First-principles data

Q: What does MACE-MPA-0 (machine-learned potential) give for TaSiC2 (space group P3m1)?
A: The atomic volume is 12.6 Å3/atom.

Q: What does DFT (PBE) give for tetragonal HfTi2N3 (space group I4/mmm) (under biaxial strain of +2.25% in the (001) plane)?
A: The atomic volume is 10.8 Å3/atom.

Experiment gives LaScO3 (Pnma) a volume of 13.31 Å³/atom (diffraction).
Task: estimate the SevenNet-l3i5 (machine-learned potential) result for trigonal LaScO3 (space group P3m1).
Answer: atomic volume 14.2 Å3/atom

Task: estimate the DFT (PBE) result for orthorhombic ordered Hf0.75Zr0.25O2 (space group Amm2).
Answer: average electron effective mass 0.89 m_e

Q: What does PBE+D3(BJ) give for rhombohedral RbLaAsCl (space group R3m) (under biaxial strain of -0.5% in the (0001) plane)?
A: The atomic volume is 33.3 Å3/atom.

Task: estimate the HSE06 hybrid DFT result for monoclinic ScGeSbTe4 (space group P2) (remark: doubtful: it includes the strain energy of another functional's geometry).
Answer: ΔE relative to the F222 configuration -1.689 meV per atom

Task: estimate the CHGNet 0.3.0 (machine-learned potential) result for orthorhombic Pb2BiNbO6 (space group Amm2).
Answer: atomic volume 18.5 Å3/atom

Task: estimate the MACE-MPA-0 (machine-learned potential) result for W3Mo3Co7 (space group R3m).
Answer: atomic volume 12.6 Å3/atom